DFT results

CaSn2Te3 (P-3m1), (11-20) surface, 6.7 Å film by HISS -> theoretical minimum direct band gap 0.716 eV
InGaAl2P2Sb2 (Cm), (010) surface, 6.2 Å film by HSE06@PBE -> E<sub>vac</sub> − E<sub>CBM</sub> 4.18 eV
O3 Se1 Sr1(1 0 0) slab (Pnma, #62), 18.7 Å thick by HSE06 -> theoretical band gap 5.24 eV
Ni5As2 (Ibam) by HSE12s -> theoretical band gap 0.00 eV
Mn1 Sn2 Zr6 (P-62m, #189), neutral zirconium vacancy defect (13-fold site), 27-site supercell by r2SCAN+SOC -> electronic density of states near the Fermi level (within about 0.4 eV) 0.971 states/eV per atom
Ag1 Mo1 O6 Sr2 (C2/m, #12) by PBEsol -> electronic density of states near the Fermi level (within about 0.4 eV) 0.221 states/eV per atom
C1 N2 Zn1(1 1 0) slab (I-42d, #122), 12.4 Å thick by r2SCAN+D3(BJ) -> ionisation energy 6.29 eV
Al4 Au1 Ru3 (Pmmm, #47), cobalt-on-ruthenium substitution (14-fold site), substituted fraction x = 1/12 by r2SCAN -> substitution energy 0.93 eV
Hf1 Pt1 Se6 Sn1 (R3, #146), free-standing 2D crystal, layer count 3 by rVV10 -> CBM effective mass 1.54 mₑ
In1 Sn3(0001) slab (P6<sub>3</sub>/mmc, #194), 8.2 Å thick by optPBE-vdW (remark: doubtful) -> electronic density of states near the Fermi level (within about 0.2 eV) 0.754 states/eV per atom
Co5 Cu2 V1 (I4/mmm, #139) by r2SCAN (remark: doubtful) -> magnetic moment 0.81 Bohr magnetons per atom
In1 Se6 Tl1 Zn3 (R3, #146) by r2SCAN -> mixing enthalpy with respect to R3 Zn<sub>3</sub>In<sub>2</sub>Se<sub>6</sub> and R3 Zn<sub>3</sub>Tl<sub>2</sub>Se<sub>6</sub> 0.186 meV/atom
ZrPtNi3Pd (R3m) by r2SCAN -> bulk modulus 212 GPa
Co4NiCu2 (C2/m) by HSE06 (remark: doubtful: the run may have ended in a false, metastable or unconverged electronic or spin state) -> electron spin polarization in an energy window around E<sub>F</sub> -1.15 %
Cl1 Pd3 Pt3 S11 (Cm, #8), dopants on nearby sites by HSE06+D3(BJ) -> theoretical largest E<sub>g</sub> near the Fermi energy 0.811 eV, theoretical occupied-unoccupied gap 0.154 eV
Co1 Mo1 Ru4 (P-6m2, #187) by PBEsol -> bulk modulus 307 GPa
Cd3 S7 Zn4 (Cm, #8), neutral zinc vacancy defect (site 2 of 4), 28-site supercell by r2SCAN+D3(BJ) (remark: doubtful: the moment doesn't fit the electron count, so bands are partly filled on this k-mesh) -> net spin magnetization integrated over the cell 0.970 μB, highest spin magnetic moment among all atomic sites 0.213 μB
V2Mo2Si7Ge (Cm) by r2SCAN -> mean bond length at the Ge site for 10-fold coordination 2.608 angstrom, mean bond length at the Si site for 10-fold coordination 2.603 angstrom
Y2Pt3AuAl4 (P-4m2), neutral Au-on-Y antisite, 30-atom cell, from the pure elements by r2SCAN+rVV10 -> formation enthalpy 3.47 eV
ZrCu4Al8 (Immm), neutral C interstitial, 26-atom cell, from the pure elements by BEEF-vdW (remark: doubtful: it includes the strain energy of another functional's geometry) -> formation enthalpy 0.89 eV
Co2 Si2 Zr1 (I4/mmm, #139), indium-on-silicon substitution, substituted fraction x = 1/10 by LDA -> electronic density of states near the Fermi level (within about 0.4 eV) 0.649 states/eV per atom
Pt3 V1 (Pm-3m, #221), tin-on-platinum substitution, substituted fraction x = 1/24 by r2SCAN -> electronic density of states near the Fermi level (within about 0.4 eV) 0.786 states/eV per atom, electron spin polarization in an energy window around E<sub>F</sub> 67.34 %, net spin magnetization integrated over the cell 13.27 μB, highest spin magnetic moment among all atomic sites 1.881 μB
Fe1 Pt2(0 0 1) slab (I4/mmm, #139), 17.0 Å thick by PBEsol (remark: doubtful) -> magnetocrystalline anisotropy K per atom (K > 0 for an easy axis) 1.835 meV/atom
C6 Nb5 Ta1 (P-3m1, #164), phosphorus-on-carbon substitution (site 3 of 3), substituted fraction x = 1/24 by r2SCAN -> unit-cell parameter a 3.187 angstrom, c-axis length 15.62 angstrom, ⟨d<sub>NN</sub>⟩ (dopant site, 6-fold coordination) 2.441 angstrom, ΔV<sub>atom</sub>/V<sub>atom</sub> 1.920 %
Ni1 Pd5 (R32, #155) by HSE06 (remark: doubtful: it includes the strain energy of another functional's geometry) -> heat of formation -0.10 eV per atom
Cs1 H1 Se1(1 1 0) slab (P2<sub>1</sub>/m, #11), 10.8 Å thick by HSE06 -> ionisation energy 4.87 eV
Hf4 S4 Se1 Te3 (P3m1, #156), lanthanum-on-hafnium substitution (next to 3 S and 3 Se), substituted fraction x = 1/12 by rVV10 -> substitution energy -0.46 eV
O2 Si1 (R-3, #148), germanium-on-silicon substitution, substituted fraction x = 1/12 by HSE06 -> ⟨d<sub>NN</sub>⟩ (dopant site, 4-fold coordination) 1.723 angstrom
ZrS2 (P21/m), (100) surface, 14.4 Å film by r2SCAN -> ionisation energy 6.28 eV; vs experiment: ZrS2 (P-3m1): ionisation energy = 6.9 eV (single crystal, (001) face, photoemission threshold)
La2 Pd2 Pt1(1 0 0) slab (Immm, #71), 12.4 Å thick by vdW-DF3-opt2 (remark: doubtful) -> electronic density of states near the Fermi level (within about 0.2 eV) 0.566 states/eV per atom
Mg1 Pt6 Ti1 (P4/mmm, #123), niobium-on-titanium substitution, substituted fraction x = 1/4 by r2SCAN -> unit-cell parameter a 3.932 angstrom, c-axis length 7.837 angstrom, ⟨d<sub>NN</sub>⟩ (dopant site, 12-fold coordination) 2.765 angstrom, ΔV<sub>atom</sub>/V<sub>atom</sub> 0.571 %
N1 S1 Zr4(1 1 0) slab (I4<sub>1</sub>md, #109), 8.4 Å thick by HISS -> theoretical band gap 0.00 eV